{"compound": "K3BP2", "space_group": "P42/mnm", "method": "DFT (r2SCAN)", "density [g/cm³]": 1.66, "energy above competing phases [meV/atom]": 103, "cohesive energy [eV/atom]": 3.04, "expt.": "K3BP2 (monoclinic): density 1.802 g/cm³ (single crystal, X-ray density)"}
{"compound": "Nb2RhB2H", "space_group": "P4/mbm", "method": "DFT (r2SCAN)", "magnetic moment [μB/atom]": 0.00}
{"compound": "CsICl2", "space_group": "P4/mmm, tetragonal", "method": "hybrid DFT (HSE06)", "computed least direct gap [eV]": 2.74}
{"compound": "hexagonal Li3P", "space_group": "P63/mmc", "method": "AFQMC on the volume (with the RPA's size correction and r2SCAN's curve)", "bulk modulus by AFQMC [GPa]": 41, "volume by AFQMC [Å³ per atom]": 14.53, "expt.": "bulk modulus 30 GPa (hexagonal Na3As-type, powder, 300 K, XRD pressure-volume data), volume 14.63 Å³/atom (167 K, diffraction)"}
{"compound": "Ho2CuGe4O12", "space_group": "P-1, triclinic", "method": "DFT (r2SCAN)", "remark": "4f moments left out; the magnetic order is undecided", "magnetic moment [μB/atom]": 0.05}
{"compound": "TiFeAlC", "space_group": "P4/nmm, tetragonal", "method": "DFT (r2SCAN)", "density [g/cm³]": 5.05, "energy above competing phases [meV/atom]": 96, "cohesive energy [eV/atom]": 5.65, "states at Fermi level [per eV per atom]": 0.38}
{"compound": "PbVO3Cl", "space_group": "Pnma, orthorhombic", "method": "r2SCAN+rVV10", "magnetic moment [μB/atom]": 0.00}
{"compound": "Rb3VO4", "space_group": "I-42m, tetragonal", "method": "hybrid DFT (HSE06)", "computed least direct gap [eV]": 5.19}
{"compound": "FeGa2SiO6", "space_group": "P-1", "method": "DFT (PBE)", "volume [Å³/atom]": 10.8}
{"compound": "SrCd2", "space_group": "Fd-3m, cubic", "method": "DFT (r2SCAN)", "volume [Å³/atom]": 27.7, "expt.": "SrCd2 (Imma): volume 28.46 Å³/atom (diffraction)"}
{"compound": "Ag3AsO4", "space_group": "P-43n, cubic", "method": "hybrid DFT (HSE06)", "magnetic moment [μB/atom]": 0.00}
{"compound": "Zn2MnCr3O8", "space_group": "P2/c, monoclinic", "method": "r2SCANh", "computed band gap [eV]": 2.38}